DFT results

formula	symmetry	case	lab value	functional	remark	result
Zr2CaSrO6	Pmm2, no. 25	-	-	MACE-MPA-0 (machine-learned potential)	-	atomic volume 15 Å^3/atom
nickel monoxide (NiO)	R-3m, no. 166	-	shear modulus 90.5 GPa (trigonal, single crystal, 296 K, Hill average from single-crystal constants, ultrasonic pulse), Young's modulus 231.9 GPa (single crystal, 298 K, Voigt-Reuss-Hill average of measured pseudocubic elastic constants)	PET-OMat-S (machine-learned potential)	-	G_Hill 89.84 GPa; Hill Young's modulus E_H 230.6 GPa; elastic stiffness coefficient c11 292.4 GPa; elastic stiffness coefficient c12 114.4 GPa; elastic stiffness coefficient c13 126.0 GPa; elastic stiffness coefficient c33 281.5 GPa
antimony(III) sulfide (Sb2S3)	R-3m, no. 166	-	Sb2S3 (Pnma): volume 24.25 Å³/atom (173 K, diffraction)	DFT-LDA	-	atomic volume 23 Å^3/atom
Al3Ga2P4As	Imm2, no. 44	-	-	MS2	-	atomic volume 21 Å^3/atom
ScYbSi2	Amm2, no. 38	+1.5% biaxial strain in (100), no Poisson relaxation	-	MACE-MPA-0 (machine-learned potential)	-	energy relative to the unstrained structure 4.535 meV atom⁻¹; ⟨σ_∥⟩ (tension positive) 2.307 GPa
halite (table salt)	-	-	NaCl (Fm-3m): highest zone-centre phonon 164 cm⁻¹ (film, far-infrared transmission)	GGA-PBEsol	without LO-TO splitting	top zone-centre optical mode 167 1/cm
cubic TaBiBa2O6	Fm-3m, no. 225	-	-	GGA-PBE	-	density 7.720 g/cc; mean nearest-neighbor separation 2.252 angstrom; cell length a 8.682 angstrom; d_min(Bi–any atom) 2.336 angstrom
Sn8AuPd	C222, no. 21	(001) in-plane biaxial strain of -0.75%	-	GGA-PBE	doubtful	electronic DOS in a window of about ±0.2 eV centered on the Fermi energy 0.400 states/eV per atom
Zn7MgO8	P3m1, no. 156	-3% biaxial strain in (0001), no Poisson relaxation	-	GGA-PBEsol	-	effective mass of electrons 0.18 m0
spinel silicon nitride	-	pressure: 16 GPa	Si3N4 (Fd-3m) at ambient pressure: band gap 4.85 eV (powder, soft X-ray emission and absorption)	HSE03	-	theoretical minimum direct band gap 4.614 eV
SnHfSr2O6	Fm-3m, no. 225	-	-	r2SCAN meta-GGA	-	effective mass of electrons 0.36 m0
HfSeTe	-	sheet, +4.8% biaxial strain in its plane	-	GGA-PBE	-	mean nearest-neighbor separation 2.794 angstrom; height difference Δz between the highest and lowest atoms 3.165 angstrom; distance from selenium to the closest atom in its first coordination shell 2.721 angstrom; maximum distance from Se to its first-shell neighbors 2.721 angstrom
SnTiTe4	P3m1, no. 156	-	-	r2SCAN meta-GGA	-	electronic DOS in a window of about ±0.2 eV centered on the Fermi energy 0.478 states/eV per atom
Ga5AlAs6	Cm	+0.5% biaxial strain in the (001) plane	-	GGA-PBE	doubtful: the gap is so narrow that the bands may be inverted	effective mass of electrons 0.02 m0
lithium gallium sulfide (LiGaS2)	R3m, no. 160	-	-	RPBE	-	hole effective mass (harmonic mean over directions) 0.862 m0
zinc-blende ZnSe	F-43m	-1.5% biaxial strain in the (001) plane	unstrained ZnSe (F-43m): volume 22.76 Å³/atom (diffraction)	GGA-PBEsol	-	atomic volume 22 Å^3/atom
GeSi2O6	C222, no. 21	(001) in-plane biaxial strain of -2.25%	-	rigid-ion Morse (force field)	-	energy relative to the unstrained structure 6.301 meV atom⁻¹; ⟨σ_∥⟩ (tension positive) -3.032 GPa
AlSc5N6	C2/m, no. 12	-	-	LDA (VWN)	doubtful: the gap is so narrow that the bands may be crossed or inverted	theoretical minimum direct band gap 0.327 eV
orthorhombic calcium chloride	Pnnm, no. 58	-	-	r2SCAN meta-GGA	without LO-TO splitting	top zone-centre optical mode 250 1/cm
GaAl2N2As	P3m1, no. 156	-	-	GGA-PBEsol	-	density 4.577 g/cc; mean nearest-neighbor separation 2.013 angstrom; cell length a 3.279 angstrom; cell length c 8.830 angstrom; avg. NN distance at the N site (4 neighbors) 1.958 angstrom
Pb2SnO4	P42/mbc	at 2 GPa	-	HSE06@PBE	-	theoretical VBM–CBM gap 3.1 eV
W2Se3Te	-	freestanding sheet, ε_biax = -2% in plane	-	r²SCAN+rVV10	doubtful	EA 3.8 eV
Cu2SrN2	P2/m, no. 10	(010) in-plane biaxial strain of +0.75%	-	GGA-PBEsol	-	cell length a 4.087 angstrom; b 3.295 angstrom; cell length c 5.431 angstrom; density 5.830 g/cc; mean nearest-neighbor separation 2.034 angstrom; distance from nitrogen to the closest atom in its first coordination shell 1.842 angstrom
chalcopyrite CuGaSe2	I-42d	-0.5% uniaxial strain along [001]	unstrained CuGaSe2 (chalcopyrite, I-42d): highest zone-centre phonon 273 cm⁻¹ (single crystal, E mode, Raman)	PET-OMAD-S+D3(BJ) (machine-learned potential)	without LO-TO splitting	top zone-centre optical mode 254 1/cm